Sr2InSbO6 in P4/mmm | DFT (PBEsol) | shear modulus (Hill average) 64.91 GPa | Young's modulus (Hill average) 169.1 GPa | elastic constant C11 295.8 GPa | elastic constant C12 79.22 GPa | elastic constant C13 69.39 GPa | elastic constant C33 261.0 GPa
rock-salt KCl in Fm-3m, at 2 GPa | DFT (PBE) | volume 29.4 Å³/atom [experimental value: KCl (Fm-3m) at ambient pressure: volume 30.94 Å³/atom (diffraction)]
HgBe7Te8 in Pm | DFT (r2SCAN) | hole mass (harmonic mean over directions) 0.341 m_e
CaPbTi2O6 in P4mm, +2.4% axial strain in the [110] direction | PET-OMAD-S (machine-learned potential) | energy relative to the unstrained cell 4.014 meV/atom | uniaxial stress, positive in tension 4.616 GPa
YInSc5N7 in Cm, biaxially strained by +2% in the (001) plane, cell otherwise fixed | DFT (PBEsol) | mean distance to the nearest neighbour 2.244 Å | shortest distance from Y to its first shell of neighbours 2.360 Å | longest distance from Y to its first shell of neighbours 2.375 Å
NbSe2, sheet | DFT (r2SCAN) | lowest optical phonon at the zone centre (negative if imaginary) 128.5 cm⁻¹
TaSi3C2Ge2 in Pm, +1.6% uniaxial strain along [100], other dimensions held | PW91 | density of states within about 0.2 eV of the Fermi level 0.177 states/eV per atom
GeSiO4 in P21, biaxially strained by -3.6% in the (100) plane, cell otherwise fixed | PBE+D3 | hole mass (harmonic mean over directions) 2.329 m_e | energy relative to the unstrained cell 7.476 meV/atom | mean in-plane stress, positive in tension -2.655 GPa
Sr2RuSnO6 in C2/m | MACE-MPA-0 (machine-learned potential) | formation energy -2.11 eV/atom
HgZnS2 in P3m1, ε_biax = -1% in the (11-20) plane | DFT (PBE) | theoretical smallest direct gap 0.526 eV
C15 TiCo2 in Fd-3m | DFT (r2SCAN) (remark: doubtful) | magnetic moment 0.67 μB/atom
Li6O2ClBr in P4/mmm | DFT (PBEsol) | volume 11.8 Å³/atom
InAlO3 in P63/mmc | DFT (PBEsol) | lowest optical phonon at the zone centre (negative if imaginary) 91.03 cm⁻¹ | mean electronic relative permittivity 3.954
TlSe-type InGaSe2, ε_biax = -4.5% in the (100) plane | DFT (r2SCAN) | volume 24.8 Å³/atom
HfSi in Cmmm | DFT (PBE) | volume 17.8 Å³/atom [experimental value: HfSi (Pnma): volume 16.97 Å³/atom (diffraction)]
Ga2In3P3As2 in Imm2 | PET-MAD-S 1.6 (machine-learned potential) | volume 24.4 Å³/atom
Fe2SbTe in P-6m2, -1.6% axial strain in the [0001] direction | DFT (PBEsol) | volume 16.7 Å³/atom
Cu6AlGa in Pmm2, at 15 gigapascals | DFT (PBEsol) | volume 11.1 Å³/atom
rhombohedral BN | HSE06@PBE | theoretical smallest direct gap 6.132 eV [experimental value: BN (hexagonal (h-BN), P63/mmc): smallest direct gap 6.45 eV (film, doped, 300 K, photocurrent excitation spectroscopy)]
YSc2GaN4 in R3m | PET-OMAD-S (machine-learned potential) | volume 11.5 Å³/atom
V2TaTiC4 in P2/c, ε_biax = +1.5% in the (100) plane | DFT (PBE) | density of states within about 0.4 eV of the Fermi level 0.449 states/eV per atom | mean in-plane stress, positive in tension 8.642 GPa
BaPbSr2Hf4O12 in I4/mmm, ε_biax = -0.5% in the (001) plane | DFT (PBE) | electron effective mass 0.79 m_e
ZnCd3S4 in P1 | MACE-MPA-0 (machine-learned potential) | volume 24.6 Å³/atom
Li3VO4 in Pmn21, +1.6% uniaxial strain along [010] | DFT (PBE) | longest distance from V to its first shell of neighbours 1.734 Å | mean transverse strain -0.461 %